## Zr₃S₂Te₄ in P3m1, Hf_Zr (site 2 of 3), 1 in 12
r2SCAN+D3(BJ)-ATM results
energy of substitution: 0.23 eV

## Sc₄ZrZn in P4/mmm, (110) surface, 9.1 Å film
GGA-PBEsol results
specific surface energy: 1.31 J m⁻²

## PtGaAl₄ in I4₁/amd, (110) surface, 4.2 Å film
PET-OMat-S (machine-learned potential) results
specific surface energy: 1.06 J m⁻²

## BaHBr₂ in P2/m, Eu_Ba (10-fold site), 1 in 8
GGA-PBEsol results
energy of substitution: 0.78 eV

## Ac₄Cd₄AsP₃O₄ in I4mm
GGA-PBEsol results
E_f: -1.83 eV per atom

## FePd₂Ni₅ in Pbam, Au_Fe, 1 in 4
GGA-PBEsol results
electronic DOS in a window of about ±0.4 eV centered on the Fermi energy: 1.246 states/eV per atom
spin polarization P close to the Fermi level: -55.87 %
net spin magnetization integrated over the cell: 24.22 Bohr magnetons
largest local spin magnetic moment μ_spin: 2.974 Bohr magnetons

## MgCd₂Se₃ in Imm2, (010) surface, 12.8 Å film
HSE06 results
ionisation energy: 6.58 eV

## RbNaAgSb in P2₁/m, Ag_Sb⁰, 32-atom cell
PBEsol+D3 results
calculated occupied-unoccupied gap: 0.000 eV

## Pb₄GeTe₅ in R3̄m, (112̄0) surface, 8.9 Å film
GGA-PBEsol results
ionisation energy: 4.70 eV

## Mo2Ni in I4/mcm, (101) surface, 5.5 Å film
LDA results
electron work function: 4.79 eV

## Hf₅ZrTi₂N₄ in P1, B_N (next to 3 Hf, 2 Ti and 1 Zr), 1 in 12
PET-MAD-S 1.6 (machine-learned potential) results
energy of substitution: 3.16 eV

## SrScPt₂Zn in I4̄m2, (100) surface, 4.2 Å film
r²SCAN results
remark: doubtful
electronic DOS in a window of about ±0.2 eV centered on the Fermi energy: 0.755 states/eV per atom

## Ag2Al in P2/m
HSE06 results
electronic DOS in a window of about ±0.4 eV centered on the Fermi energy: 0.233 states/eV per atom

## LaYAuSi₃ in Fmmm, Siᵢ⁰, 24-atom cell, from the pure elements
PET-MAD-S 1.6 (machine-learned potential) results
defect formation enthalpy ΔHf: 2.00 eV

## ZrNi6Al in P4/mmm, neutral Ni vacancy (next to 4 Al and 8 Ni), 32-atom cell
r²SCAN results
electronic DOS in a window of about ±0.4 eV centered on the Fermi energy: 0.697 states/eV per atom

## fergusonite YNbO₄
GW (G₀W₀@r2SCAN) results
calculated largest eigenvalue gap in the neighborhood of the Fermi level: 5.422 eV
calculated occupied-unoccupied gap: 5.422 eV
measured: optical gap 4.4 eV (at an unstated temperature, from Tauc plots of transmittance, on a single crystal)

## alpha-Li₂O, Cd_Li, 3.85% Cd
GW (G₀W₀@r2SCAN) results
remark: doubtful: the cells may differ in a second way, such as a distortion that only some of them made, so their differences needn't come from the stated change
calculated largest eigenvalue gap in the neighborhood of the Fermi level: 2.776 eV
calculated occupied-unoccupied gap: 1.911 eV
measured: undoped Li2O (Fm-3m): band gap 8.0 eV (single crystal)

## CaPtAuAl2 in P4/nmm, (100) surface, 8.6 Å film
HSE06 results
remark: doubtful: it includes the strain energy of another functional's geometry
specific surface energy: 1.09 J m⁻²

## Sr₂ZnNAs in P2₁/m, (010) surface, 8.0 Å film
HSE06 results
specific surface energy: 0.98 J m⁻²

## GeSi₈C in R3m, (112̄0) surface, 7.4 Å film
mBEEF results
remark: doubtful: it includes the strain energy of another functional's geometry
specific surface energy: 1.24 J m⁻²

## TaWSe₃Te in Imm2, Te_Se⁰ (site 2 of 3), 24-atom cell
SOGGA11 results
electronic DOS in a window of about ±0.4 eV centered on the Fermi energy: 0.460 states/eV per atom

## Sc5Ge3 in P63/mcm, Nb substituting for Sc (8-fold site), 10% Nb
HSEsol results
electronic DOS in a window of about ±0.4 eV centered on the Fermi energy: 0.421 states/eV per atom

## LaY2Mn4Sn4 in Immm
GGA-PBEsol results
electronic DOS in a window of about ±0.4 eV centered on the Fermi energy: 0.965 states/eV per atom
spin polarization P close to the Fermi level: -47.44 %
Voigt–Reuss–Hill shear modulus: 40.52 GPa
modulus of elasticity (Hill average): 102.2 GPa
highest Gamma-point phonon wavenumber of the calculated cell: 226.3 cm^-1
largest local spin magnetic moment μ_spin: 3.175 Bohr magnetons

## Ti₂Co₃Si in P6₃/mmc, (101̄0) surface, 4.1 Å film
r2SCAN+rVV10 results
electronic DOS in a window of about ±0.2 eV centered on the Fermi energy: 0.971 states/eV per atom